{"formula": "PtNiSi", "sg": "F-43m", "xc": "AM05", "calculated electronic band gap [eV]": 0.00, "observed": "PtNiSi (P-62m): band gap = 0 eV (metallic, no gap)"}
{"formula": "MgCd2S3", "sg": "P63mc", "case": "+2% equibiaxial strain in (10-10), other strain components zero", "xc": "HSE06@PBE", "calculated electronic band gap [eV]": 2.39}
{"formula": "hexagonal lithium zinc antimonide", "xc": "HSE06@PBE", "calculated electronic band gap [eV]": 1.00}
{"formula": "ordered Ba0.5Sr0.5ZrO3", "sg": "Amm2", "case": "+2.4% isotropic strain within the (100) plane", "xc": "HSE06@PBE", "calculated electronic band gap [eV]": 5.16}
{"formula": "ordered Zr0.5Ti0.5O2", "sg": "P-4m2", "case": "at 10 GPa", "xc": "GGA-PBE", "calculated electronic band gap [eV]": 2.47, "observed": "Zr0.5Ti0.5O2 (alloy, Pbcn) at ambient pressure: band gap = 3.65 eV (diffuse reflectance at room temperature)"}
{"formula": "antiperovskite Sc3InN", "case": "-1% isotropic strain within the (001) plane", "xc": "GGA-PBEsol", "calculated electronic band gap [eV]": 0.00}
{"formula": "rutile SnO2", "sg": "P42/mnm", "case": "-2% biaxial strain in the (110) plane", "xc": "r²SCAN", "calculated electronic band gap [eV]": 2.18, "observed": "unstrained SnO2 (P42/mnm): band gap = 3.5 eV (approximate)"}
{"formula": "Mg2ZnO3", "sg": "C2/m", "case": "C2/m order with 44% unlike pairs", "xc": "HSE06@PBE", "calculated electronic band gap [eV]": 5.03}